DFT results

formula  space group  case  theory  remark  result  experiment
1T-vanadium disulfide  P-3m1  -  r2SCAN+D3(BJ)  -  average DOS within approximately ±0.2 eV of the Fermi level 0.728 states/eV per atom; average band velocity magnitude at E<sub>F</sub> 3.104 10⁵ m/s; Voigt–Reuss–Hill shear modulus 37.00 GPa; E<sub>VRH</sub> 89.35 GPa; elastic stiffness constant C<sub>11</sub> 186.3 GPa; elastic stiffness constant C<sub>12</sub> 31.09 GPa  -
ZrS<sub>2</sub>O<sub>6</sub>  P-3m1  -  SevenNet-l3i5+D3(BJ) (machine-learned potential)  -  atomic volume 15.7 Å^3/atom  -
Sn3Hg3Se2Te4  Cm  -  PET-OMAD-S (machine-learned potential)  -  atomic volume 27.3 Å^3/atom  -
AgZn<sub>5</sub>  P-62m  -  r2SCAN meta-GGA  doubtful  elastic stiffness constant C<sub>12</sub> 53.01 GPa  -
H<sub>5</sub>NCl<sub>2</sub>  Imm2  -  DD-RSH-CAM  -  calculated band gap 9.14 eV  -
Li<sub>2</sub>PbGeS<sub>3</sub>Se  Cm  -  DFT-LDA  -  calculated minimum direct band gap 2.004 eV  -
PtAgCuAl  Pmmm  -  LAK  doubtful: it includes the strain energy of another functional's geometry  ΔH<sub>f</sub> -0.30 eV/atom  -
Ti<sub>3</sub>Ru  Immm  -  HSE06 hybrid DFT  -  average DOS within approximately ±0.2 eV of the Fermi level 0.696 states/eV per atom; average band velocity magnitude at E<sub>F</sub> 3.636 10⁵ m/s  -
Ta<sub>3</sub>Si<sub>5</sub>C<sub>8</sub>  P3m1  -  SevenNet-l3i5 (machine-learned potential)  -  atomic volume 11.9 Å^3/atom  -
Mn4Rh4CuIr3Si4  P-43m  -  r2SCAN meta-GGA  -  average DOS within approximately ±0.4 eV of the Fermi level 0.307 states/eV per atom; spin polarisation near the Fermi level 41.82 %; maximum atom-resolved spin moment 3.828 μB  -
Mg3Y2Lu2Co2  Pm  -  HISS  -  calculated band gap 0.00 eV  -
TaNbWMo  F-43m  -  TM  -  average DOS within approximately ±0.4 eV of the Fermi level 0.751 states/eV per atom  -
Cs<sub>2</sub>BaSn<sub>2</sub>Te<sub>4</sub>  C2/m  -  DFT (PBEsol)  -  ΔH<sub>f</sub> -0.90 eV/atom  -
C<sub>4</sub>H<sub>10</sub>N<sub>2</sub>S<sub>4</sub>  P2<sub>1</sub>/c  under an applied pressure of 8 GPa  r2SCAN+D3(BJ)  doubtful: the k-mesh, or the interpolation on it, may be too coarse  unit cell dimension a 3.023 Å; lattice parameter b 9.672 Å; c-axis length 11.79 Å; ρ<sub>calc</sub> 2.072 g/cm^3; ΔV/V<sub>0</sub> -29.69 %  -
Co<sub>2</sub>Rh<sub>2</sub>NiAg  Amm2  -  DFT (PBEsol)  -  total magnetic moment per atom 0.94 μB/atom  -
SNF  P-42<sub>1</sub>c  -  r2SCANh  -  strong-absorption onset (α = 10 μm⁻¹) 5.360 eV; reflectivity R(λ = 589 nm) 9.327 %; refractive index at 589 nm 1.879; imaginary refractive index (589 nm) 0.000; refractive index at 193 nm 1.972; imaginary refractive index (193 nm) 1.100  -
palmierite-type strontium orthovanadate  -  +3% biaxial strain in (0001), no Poisson relaxation  HSE06 hybrid DFT  -  average electron effective mass 1.86 m_0  -
β-Y2Si2O7  C2/m  at 3 GPa  MGGAC  -  hole effective mass m<sub>h</sub>* harmonically averaged over directions 2.501 m_0  -
Ti3Fe2Pd  P4/mmm  -  PET-OMat-S (machine-learned potential)  -  Voigt–Reuss–Hill shear modulus 60.35 GPa; E<sub>VRH</sub> 161.7 GPa; elastic stiffness constant C<sub>11</sub> 287.3 GPa; elastic stiffness constant C<sub>12</sub> 88.25 GPa; elastic stiffness constant C<sub>13</sub> 128.5 GPa; elastic stiffness constant C<sub>33</sub> 248.6 GPa  -
MgCd<sub>3</sub>Se<sub>3</sub>Te  Amm2  lattice parameters set to MgZn<sub>3</sub>Se<sub>3</sub>Te values  DFT (PBEsol)  doubtful: a control may not isolate what it is meant to, or may not be quite as described  average electron effective mass 0.11 m_0  -
Au<sub>2</sub>CdGeS<sub>4</sub>  Pmn2<sub>1</sub>  -  DFT (PBEsol)  -  ΔH<sub>f</sub> -0.23 eV/atom  -
GeH<sub>2</sub>Br<sub>2</sub> (dibromogermane)  C2/c  -  TASK  -  calculated minimum direct band gap 5.639 eV  -
B2 MgY  Pm-3m  -  DFT (PBEsol)  -  atomic volume 26.5 Å^3/atom  volume 27.37 Å³/atom (diffraction)
GeBi2Sb2Te7  P-3m1  -  DFT-LDA  -  elastic stiffness constant C<sub>33</sub> 57.47 GPa; elastic stiffness constant C<sub>44</sub> 39.80 GPa; Poisson's ratio (Hill) 0.228  -